Computed values

compound; symmetry; case; theory; remark; result; experiment
trigonal MgCd2S2Te; P3m1, #156; +4.5% biaxial strain in the (0001) plane; SevenNet-l3i5 (machine-learned potential); without LO-TO splitting; highest Γ-point phonon frequency 271 1/cm; -
MgZn2O3; I-4m2; at 8 GPa; r2SCAN meta-GGA; -; volume change -4.946 %; -
hexagonal Ti4InGeC2; P-6m2, #187; -; SCAN; -; ΔE_f -0.9 eV per atom; -
LaGeAl3; I4mm; -; PET-MAD-S 1.6 (machine-learned potential); -; B_0 80 GPa; -
MgPd2Cu; Fm-3m; -; DFT (PBEsol); -; elastic Debye temperature θ_D 342.6 K; -
SnSi4Ge2C; Pm; +2% biaxial strain in the (001) plane, other dimensions held; optPBE-vdW; -; "N(E) within ~0.2 eV of E_F 0.122 states/eV per atom; energy relative to the unstrained structure 8.835 meV atom⁻¹; mean in-plane stress σ_∥ (positive = tensile) 3.400 GPa"; -
wurtzite zinc oxide; -; -1% biaxial strain in the (10-10) plane; HSE06 hybrid DFT; -; volume per atom 12 Å³/atom; unstrained ZnO (P63mc): volume = 11.90 Å³/atom (298 K, diffraction)
monoclinic Ti4TaWAl6; C2/m, #12; -; r2SCAN+D3(BJ)-ATM; -; N(E) within ~0.4 eV of E_F 0.616 states/eV per atom; -
HfFeS2; P-31m; -; DFT (PBEsol); not the ground state; ΔE_f -0.9 eV per atom; -
orthorhombic GaAl3Sb3As; Pmm2, #25; +1.5% biaxial strain in the (100) plane; revTPSS; -; "energy relative to the unstrained structure 4.506 meV atom⁻¹; mean in-plane stress σ_∥ (positive = tensile) 1.736 GPa"; -
monoclinic MgVO2; C2/m, #12; +2% uniaxial strain along [100], other dimensions held; AM05+SOC; -; net magnetic moment μ 0.0 μ_B/atom; -
tetragonal Sr4NiPtZn2N2; I4/mmm, #139; -; PET-OMat-S (machine-learned potential); -; ΔE_f -0.4 eV per atom; -
cubic LiTaOsPb; F-43m, #216; -; MS2; -; volume per atom 16 Å³/atom; -
InScAl3N5; R3m; on the lattice of InGaAl3N5; DFT (PBEsol); without LO-TO splitting; highest Γ-point phonon frequency 850 1/cm; -
tetragonal HfNbZnIn; P4mm, #99; -; PET-OMAD-S (machine-learned potential); -; ΔE_f -0.1 eV per atom; -
tetragonal Cu2ZnSnS4 (CZTS); I-42m, #121; -; DFT (PBEsol); without LO-TO splitting; highest Γ-point phonon frequency 343 1/cm; Cu2ZnSnS4 (I-4): highest zone-centre phonon = 352 cm⁻¹ (single crystal, polarised Raman scattering)
SiTe; Cmc21; -; GW (G0W0 from r2SCAN); -; computed band gap 1.1 eV; SiTe (amorphous): optical gap = 1.24 eV (mobility edge to mobility edge transition, pump-probe reflectivity)
trigonal TiSn3C4; P3m1, #156; -; PBEsol+DMFT; -; "largest long-lived d-shell local moment in the paramagnetic state 0.000 μ_B; maximum equal-time d-shell moment 1.444 μ_B"; -
orthorhombic Pb3CdTe4; Pmmm, #47; -2% biaxial strain in the (001) plane; r2SCAN meta-GGA; doubtful; energy relative to the unstrained structure 7.503 meV atom⁻¹; -
hexagonal MnAl5; P-62m, #189; +1% biaxial strain in the (0001) plane; DFT (PBEsol); -; volume per atom 14 Å³/atom; -
tetragonal MgNiPd2; P4/mmm, #123; -; PET-OMat-S (machine-learned potential); -; "G_H 36.51 GPa; E_VRH 100.1 GPa; elastic stiffness c11 220.2 GPa; elastic stiffness c12 54.72 GPa; elastic stiffness c13 124.9 GPa; elastic stiffness c33 128.1 GPa"; -
monoclinic Ga2Al2As3Sb; C2, #5; -3% biaxial strain in the (001) plane, other dimensions held; optB86b-vdW; -; "energy relative to the unstrained structure 22.20 meV atom⁻¹; mean in-plane stress σ_∥ (positive = tensile) -5.078 GPa"; -
columbite titanium dioxide; -; -1.5% biaxial strain in the (001) plane; r2SCAN meta-GGA; -; "energy relative to the unstrained structure 5.512 meV atom⁻¹; mean in-plane stress σ_∥ (positive = tensile) -5.910 GPa"; -
Ni2Ag3; R-3m; on the lattice of Pt2Ag3; AM05; -; computed band gap 0.0 eV; -